Calculated properties

compound & space group & case & method & result & lab value \\
\hline
orthorhombic Zn2CdNiO4 & Amm2, no. 38 & - & PET-OMat-S (machine-learned potential) & arithmetic mean of the Voigt and Reuss shear moduli 20.06 GPa; aggregate Young's modulus Y (VRH) 56.51 GPa; Poisson's ratio (Voigt–Reuss–Hill average) 0.409; longitudinal sound velocity vl (polycrystalline) 4.888 km s⁻¹; polycrystalline transverse sound velocity 1.921 km s⁻¹; ΘD (elastic) 269.1 K & - \\
trigonal GaIn3Te4 & P3m1, no. 156 & - & PBEsol+D3 & arithmetic mean of the Voigt and Reuss shear moduli 13.44 GPa; aggregate Young's modulus Y (VRH) 33.86 GPa; c11 56.26 GPa; c12 19.79 GPa; c13 11.82 GPa; c33 27.79 GPa & - \\
tetragonal MnKAs & P4/nmm, no. 129 & - & PBEsol & arithmetic mean of the Voigt and Reuss shear moduli 18.71 GPa; aggregate Young's modulus Y (VRH) 44.12 GPa; maximum site-projected spin moment 3.507 Bohr magnetons; Poisson's ratio (Voigt–Reuss–Hill average) 0.179; longitudinal sound velocity vl (polycrystalline) 3.454 km s⁻¹ & ordered moment = 4.03 μB (for Mn, at 14 K, by neutron diffraction) \\
Sn3Si5 & P-43m & - & PET-OMAD-S (machine-learned potential) & arithmetic mean of the Voigt and Reuss shear moduli 31.00 GPa; aggregate Young's modulus Y (VRH) 80.07 GPa; c11 92.99 GPa; c12 49.48 GPa; c44 39.31 GPa; Poisson's ratio (Voigt–Reuss–Hill average) 0.291 & - \\
rhombohedral Al3Co3MoTi & R-3m, no. 166 & - & MACE-MPA-0 (machine-learned potential) & arithmetic mean of the Voigt and Reuss shear moduli 60.11 GPa; aggregate Young's modulus Y (VRH) 158.5 GPa; c11 249.9 GPa; c12 90.97 GPa; c13 86.87 GPa; c33 284.0 GPa & - \\
cubic KF & Fm-3m, no. 225 & - & PBE & arithmetic mean of the Voigt and Reuss shear moduli 17.08 GPa; aggregate Young's modulus Y (VRH) 42.88 GPa; c11 59.82 GPa; c12 13.96 GPa; c44 14.00 GPa & shear modulus = 16.4 GPa, Young's modulus = 41 GPa, C11 = 65.6 GPa (NaCl structure, single crystal, 298 K, adiabatic, ultrasonic), C12 = 14.6 GPa (single crystal, 300 K), C44 = 12.5 GPa (cubic, single crystal, 298 K) \\
orthorhombic W2TaAg & Cmm2, no. 35 & - & PET-OMat-S (machine-learned potential) & arithmetic mean of the Voigt and Reuss shear moduli 33.42 GPa; aggregate Young's modulus Y (VRH) 94.72 GPa; Poisson's ratio (Voigt–Reuss–Hill average) 0.417; longitudinal sound velocity vl (polycrystalline) 3.828 km s⁻¹; polycrystalline transverse sound velocity 1.442 km s⁻¹; ΘD (elastic) 189.6 K & - \\
BaPbSn2O6 & P4/mmm & - & PBEsol & arithmetic mean of the Voigt and Reuss shear moduli 89.89 GPa; aggregate Young's modulus Y (VRH) 226.4 GPa; Poisson's ratio (Voigt–Reuss–Hill average) 0.259; longitudinal sound velocity vl (polycrystalline) 5.820 km s⁻¹; polycrystalline transverse sound velocity 3.318 km s⁻¹ & - \\
Ga2AlPAs2 & I-4m2 & - & PET-OMAD-S+D3(BJ) (machine-learned potential) & arithmetic mean of the Voigt and Reuss shear moduli 38.14 GPa; aggregate Young's modulus Y (VRH) 97.99 GPa; c11 136.5 GPa; c12 32.88 GPa; c13 58.82 GPa; c33 108.3 GPa & - \\
rhombohedral NaAsSe2 & R-3m, no. 166 & - & PBEsol & arithmetic mean of the Voigt and Reuss shear moduli 27.54 GPa; aggregate Young's modulus Y (VRH) 68.58 GPa; c11 95.80 GPa; c12 23.59 GPa; c13 25.99 GPa & - \\
orthorhombic W2TaNb & Cmm2, no. 35 & - & PET-OMat-S (machine-learned potential) & arithmetic mean of the Voigt and Reuss shear moduli 71.05 GPa; aggregate Young's modulus Y (VRH) 193.2 GPa; Poisson's ratio (Voigt–Reuss–Hill average) 0.359; longitudinal sound velocity vl (polycrystalline) 4.564 km s⁻¹; polycrystalline transverse sound velocity 2.138 km s⁻¹; ΘD (elastic) 277.9 K & - \\
trigonal TaZrHfN3 & P3m1, no. 156 & - & SevenNet-l3i5 (machine-learned potential) & arithmetic mean of the Voigt and Reuss shear moduli 91.22 GPa; aggregate Young's modulus Y (VRH) 245.8 GPa; c11 400.5 GPa; c12 217.3 GPa; c13 214.6 GPa; c33 331.1 GPa & - \\
rhombohedral Bi2NiCoIn2 & R3m, no. 160 & - & PET-OMat-S (machine-learned potential) & arithmetic mean of the Voigt and Reuss shear moduli 26.59 GPa; aggregate Young's modulus Y (VRH) 70.73 GPa; c11 108.0 GPa; c12 49.50 GPa; c13 57.26 GPa; c33 82.95 GPa & - \\
cubic Ca3AsBr3 & Pm-3m, no. 221 & - & PBEsol & arithmetic mean of the Voigt and Reuss shear moduli 24.36 GPa; aggregate Young's modulus Y (VRH) 60.16 GPa; c11 90.33 GPa; c12 11.58 GPa; c44 17.48 GPa & - \\
MgCdGe2O6 & Pmn21 & - & PET-OMAD-S (machine-learned potential) & arithmetic mean of the Voigt and Reuss shear moduli 104.2 GPa; aggregate Young's modulus Y (VRH) 266.1 GPa; Poisson's ratio (Voigt–Reuss–Hill average) 0.278; longitudinal sound velocity vl (polycrystalline) 7.284 km s⁻¹; polycrystalline transverse sound velocity 4.042 km s⁻¹; ΘD (elastic) 625.4 K & - \\
α-GeTe & R3m & - & MACE-MPA-0 (machine-learned potential) & arithmetic mean of the Voigt and Reuss shear moduli 14.93 GPa; aggregate Young's modulus Y (VRH) 38.57 GPa; c11 72.87 GPa; c12 20.49 GPa; c13 20.36 GPa; c33 32.20 GPa & shear modulus = 20 GPa (resonant ultrasound spectroscopy at room temperature), Young's modulus = 50.9 GPa (resonant ultrasound spectroscopy at room temperature) \\
Pt7Li & Fm-3m & - & GFN1-xTB (tight binding) & arithmetic mean of the Voigt and Reuss shear moduli 27.75 GPa; aggregate Young's modulus Y (VRH) 79.13 GPa; c11 219.4 GPa; c12 156.0 GPa; c44 25.41 GPa; Poisson's ratio (Voigt–Reuss–Hill average) 0.425 & - \\
rhombohedral Ni4P3S5 & R3, no. 146 & - & MACE-MPA-0 (machine-learned potential) & arithmetic mean of the Voigt and Reuss shear moduli 60.01 GPa; aggregate Young's modulus Y (VRH) 151.1 GPa; c11 176.8 GPa; c12 62.15 GPa; c13 70.54 GPa; c33 180.8 GPa & - \\
rhombohedral PbAlZr3Hf3 & R-3, no. 148 & - & SevenNet-l3i5 (machine-learned potential) & arithmetic mean of the Voigt and Reuss shear moduli 23.36 GPa; aggregate Young's modulus Y (VRH) 65.06 GPa; c11 130.9 GPa; c12 80.19 GPa; c13 91.32 GPa; c33 119.1 GPa & - \\
rhombohedral Hg5SSe2Te2 & R3m, no. 160 & - & PET-OMAD-S (machine-learned potential) & arithmetic mean of the Voigt and Reuss shear moduli 12.33 GPa; aggregate Young's modulus Y (VRH) 33.91 GPa; c11 65.53 GPa; c12 35.59 GPa; c13 32.32 GPa; c33 76.48 GPa & - \\
ilmenite NbNaO3 & - & - & PBE+D3(BJ)-ATM & arithmetic mean of the Voigt and Reuss shear moduli 41.01 GPa; aggregate Young's modulus Y (VRH) 105.8 GPa; c11 202.5 GPa; c12 98.42 GPa; c13 33.17 GPa & - \\
tetragonal Cr2WVN2 & P4mm, no. 99 & - & PET-OMat-S (machine-learned potential) & arithmetic mean of the Voigt and Reuss shear moduli 155.3 GPa; aggregate Young's modulus Y (VRH) 396.5 GPa; c11 497.1 GPa; c12 283.1 GPa; c13 145.8 GPa; c33 528.6 GPa & - \\
hexagonal MoW2N3 & P-6m2, no. 187 & - & MACE-MPA-0 (machine-learned potential) & arithmetic mean of the Voigt and Reuss shear moduli 208.6 GPa; aggregate Young's modulus Y (VRH) 543.9 GPa; c11 734.5 GPa; c12 370.4 GPa; c13 252.6 GPa; c33 933.0 GPa & - \\
hexagonal W2SeTe3 & P-6m2, no. 187 & P3m1-ordered, unlike-pair fraction 0% & rVV10 & arithmetic mean of the Voigt and Reuss shear moduli 30.18 GPa; aggregate Young's modulus Y (VRH) 73.49 GPa; highest phonon frequency at q = 0 for the cell used in the calculation 269.4 cm⁻¹; total energy with respect to the P3m1 configuration with 7% unlike-atom pairs 1.940 meV per atom; Poisson's ratio (Voigt–Reuss–Hill average) 0.218 & - \\